Within LDA, MgLi2In [Fm-3m] is found to have an atomic volume of 17.3 A^3/atom.
CoTe [No. 194] was studied in r2SCAN, where its Drude ħω_p (ab-plane component) equals 4.296 eV, its bulk resistivity × MFP, directional mean equals 11.44 10⁻¹⁶ Ω m², its resistivity–mean free path product in the basal plane equals 12.60 10⁻¹⁶ Ω m² and its ρλ figure of merit for c-axis transport equals 9.660 10⁻¹⁶ Ω m².
RbKTe [No. 216] was studied in rSCAN, where its B0 equals 13 GPa.
Experimentally, FeS2 (Pa-3) at ambient pressure has a volume of 13.25 Å³/atom (diffraction). Within PBE, iron pyrite (FeS2) (external pressure of 10 GPa) is found to have an atomic volume of 12.5 A^3/atom.
Within SevenNet-0 (machine-learned potential), TiTaW2 [No. 99] is found to have an atomic volume of 16.5 A^3/atom.
InGaAlP3 [No. 156] was studied in PET-OMAD-S+D3(BJ) (machine-learned potential) (remark: without LO-TO splitting), where its highest optical phonon frequency at Γ equals 443 cm^-1.
AuCu3-type ScIn3 was studied in LDA, where its ΔHf equals -0.42 eV/atom.
Measurements on unstrained ZnO (P63mc) find a volume of 11.90 Å³/atom (293 K, diffraction). Within PBE+D3(BJ), B3 ZnO (uniaxial strain ∥ [110]: -1.2%) is found to have an atomic volume of 12.1 A^3/atom.